DFT results

compound; space group; system; functional; remark; result; expt.
yttrium scandium indium nitride (YSc2InN4); #119; (100) surface, film 11.6 angstroms in thickness; PBEsol; -; surface energy γ 1.1 J/m2; -
Ge3N4; #220; -; PBEsol; -; maximum phonon frequency at Γ (simulation cell) 834.2 cm⁻¹; -
Ge3C(11-20); #156; film 5.4 angstroms in thickness; PET-OMAD-S (machine-learned potential); -; surface energy γ 0.7 J/m2; -
strontium gallium nitride (Sr3GaN3); #176; -; PBE; -; "lattice constant a 7.617 Å; c-axis length 5.438 Å; D_calc 4.554 g/cc; mean NN distance 2.196 Å; average distance from Ga to its 3 nearest neighbors 1.928 Å"; a = 7.584, c = 5.41 Å (235 K, X-ray diffraction), density = 4.616 g/cm³ (hexagonal, 235 K, calculated from X-ray cell)
ZnGe2SiTe2; R3m; neutral Ge vacancy (next to 3 Ge and 1 Zn), 24-atom cell, from the pure elements; PBE+D3(BJ); -; formation energy E_f 1.4 eV; -
Mg2CaP2O8; #160; -; PBE; -; mean atomic volume 11 Å3/atom; -
Pd2GeSi; P21/m; (010) surface, 3.5 Å film; r2SCAN; -; calculated band gap 0.0 eV; -
TaW2CN2; Amm2; (010) surface, 4.4 Å film; r2SCAN+rVV10; -; electron work function 4.7 eV; -
ZrGe2O6; #21; -; LDA; -; me* 0.88 m_e; -
hafnium molybdenum nitride (HfMoN2); #187; -; PET-OMAD-S (machine-learned potential); -; lowest optical phonon frequency at Γ (imaginary shown as negative) 124.5 cm⁻¹; -
tungsten molybdenum nitride (WMoN2); #156; substitutional Nb on the W site (site 2 of 2), 1 of 8 replaced; LDA; doubtful: it includes the strain energy of another functional's geometry; energy of substitution -1.6 eV; -
Mg3Cd3Se4S2; Cm; -; LAK; -; mean atomic volume 27 Å3/atom; -
molybdenum nitride (Mo2N); #166; -; MACE-MPA-0 (machine-learned potential); -; mean atomic volume 12 Å3/atom; Mo2N (I41/amd): volume = 11.76 Å³/atom (diffraction)
cadmoselite (CdSe); -; (10-10) surface, film 3.7 angstroms in thickness; WC; -; calculated band gap 2.0 eV; bulk CdSe (α, P63mc): band gap = 1.74 eV (298 K)
silver indium sulfide (AgInS2); #43; substitutional Hg on the Ag site, doped at 1 in 8, biaxially strained by -1% in the (110) plane; PET-MAD-S 1.6 (machine-learned potential); -; energy of substitution 0.6 eV; -
Ge7Si; #31; substitutional Al on the Si site, 1 of 4 replaced; r2SCAN; -; energy of substitution 0.1 eV; -
Ni2GeSi(100); #31; film 5.1 angstroms in thickness; PBE; -; "mean NN distance 2.287 Å; film thickness measured between the outermost atomic centers 3.353 Å; minimum nearest-neighbour distance 2.243 Å"; -
C; Fd-3m; N substituting for C, 1.85% N; LDA; -; "calculated widest band gap in the vicinity of the Fermi level 3.333 eV; calculated highest occupied to lowest unoccupied eigenvalue gap 0.000 eV"; undoped C (diamond, Fd-3m): band gap = 5.5 eV (300 K)
niobium carbide (NbC); #216; (110) surface, film 8.5 angstroms in thickness; PBEsol; -; "mean NN distance 2.031 Å; film thickness measured between the outermost atomic centers 6.837 Å; minimum nearest-neighbour distance 2.008 Å"; -
ZrHf3Si4S4; #107; -; RPBE; -; enthalpy of mixing ΔH_mix from the P4/nmm end members ZrSiS and HfSiS -0.116 meV atom⁻¹; -
thallium indium aluminum bromide (TlInAl2Br8); #2; sheet, 2 ML; rev-vdW-DF2; -; ionization potential (IP) 6.4 eV; -
B2AsSb; R3m; neutral As vacancy, 28-atom cell; LDA; -; "total magnetic moment per cell 1 Bohr magnetons; largest on-site spin moment 0.334 Bohr magnetons"; -
tin germanide (SnGe3); #156; -; r2SCAN; -; average DOS within approximately ±0.4 eV of the Fermi level 0.069 states/eV per atom; -
GeTe; -; (11-20) film, ~8 Å thick, outermost Ge replaced by Cd; LDA; -; ionization potential (IP) 5.1 eV; -